DFT results

1. monoclinic lanthanum(III) molybdate (C2/c): HSE06 calculated band gap Eg 5.10 eV; vs observed: band gap = 3.6 eV (crystalline La2Mo3O12 with isolated MoO4 tetrahedra, powder, diffuse reflectance)
2. (012)-oriented monoclinic BOTi3 surface (P21/c): r²SCAN E_surf 2.43 J m⁻²
3. Zr3PS4 (C2/m), (100) surface: r²SCAN electron work function 4.72 eV
4. monoclinic Ca4GeSe5 (P21/m): r²SCAN volume per atom 25.7 A^3/atom
5. Ta2InC (P63/mmc): r²SCAN formation energy from the elements -0.49 eV atom⁻¹
6. rhombohedral AuO2Sc (R-3m): r²SCAN net magnetization 0.00 μ_B/atom
7. (001)-oriented tetragonal GeOSc surface (P4/nmm): r²SCAN electron work function 4.97 eV
8. monoclinic Hf2N2Te (C2/c): HSE06 net magnetization 0.00 μ_B/atom
9. cubic O3PaTl (Pm-3m): r²SCAN volume per atom 16.8 A^3/atom
10. hexagonal germanium(IV) oxide: r²SCAN bulk modulus K 41 GPa; vs observed: bulk modulus = 39.1 GPa (quartz structure, isothermal, neutron diffraction compression)
11. Cs7MgTe5F23 (P-1): r2SCAN+rVV10 bulk modulus K 21 GPa
12. rhombohedral LiS4TlZr2 (R-3m): r²SCAN volume per atom 21.0 A^3/atom
13. Li11Nb4O16 (Cm): r²SCAN formation energy from the elements -2.54 eV atom⁻¹
14. trigonal Au7CdPt4 (P3m1): r²SCAN net magnetization 0.00 μ_B/atom
15. (211)-oriented cubic AlCu2Mg3 surface (Fd-3m): r²SCAN E_surf 1.20 J m⁻²
16. monoclinic AsCs2LiMgSe (C2/m): optB86b-vdW net magnetization 0.00 μ_B/atom
17. monoclinic B144BeO23 (Cm): r²SCAN density 2.61 g/cm3, E_compound − E_competing phases 21 meV per atom, cohesive energy of the solid 6.39 eV atom⁻¹
18. (001)-oriented tetragonal AsKMg surface (P4/nmm): HSE06, as a correction to r2SCAN+rVV10 E_vac − E_VBM (HSE06) 2.29 eV, hybrid-functional (HSE06) electron affinity at the most stable facet 0.27 eV
19. orthorhombic lithium nickel vanadate (Pnma): r2SCAN+U lowest antisite pair formation energy 0.35 eV
20. cubic Co4WZr (F-43m): r²SCAN formation energy from the elements 0.00 eV atom⁻¹
21. (110)-oriented orthorhombic Ba2Ga surface (Pnma): r2SCAN+rVV10 E_surf 0.56 J m⁻²
22. (01-14)-oriented trigonal Cd3Se2Te surface (P3m1): r2SCAN+rVV10 E_surf 0.42 J m⁻²
23. (001)-oriented tetragonal LuNi8Pd10ScTi4 surface (P4/mmm), spin-restricted: r²SCAN E_surf 1.84 J m⁻²
24. tetragonal boron monophosphide (P42/mnm): r²SCAN formation energy from the elements -0.33 eV atom⁻¹; vs observed: BP (F-43m): formation enthalpy = -115 kJ/mol (give or take 0.024, from β-rhombohedral boron and white phosphorus, at 298 K, by fluorine combustion calorimetry)
25. trigonal BaCsHf6N9 (P312): r²SCAN bulk modulus K 145 GPa
26. tetragonal CrNb4S4 (I4/m): HSE06 calculated band gap Eg 0.00 eV
27. CrMnB8 (P21212): r²SCAN maximum magnetic moment on an individual atom 0.46 Bohr magnetons, volume magnetization μ0M 0.00 T, unsigned degree of spin polarisation at EF 0.00 %, energy of the lowest non-ferromagnetic order relative to the ferromagnetic state -5 meV per magnetic atom
28. (010)-oriented orthorhombic Cu11Sb3 surface (Amm2): r²SCAN electron work function 4.64 eV
29. monoclinic ordered Hg0.8Cd0.2Te (P21): r2SCAN+rVV10 elastic shear modulus 7 GPa, Young's modulus 19 GPa; vs observed: Hg0.8Cd0.2Te (alloy, F-43m): Young's modulus = 48.1 GPa (single crystal, (111) face, Bridgman-grown)
30. orthorhombic ordered CdTe0.5Se0.5 (Pmc21): HSE06 volume per atom 32.1 A^3/atom
31. triclinic Ca16CuO48Ti15 (P-1): r2SCANh density 4.12 g/cm3, E_compound − E_competing phases 19 meV per atom
32. orthorhombic lanthanum orthoborate (Pnma): HSE06 calculated direct gap Eg^dir 6.77 eV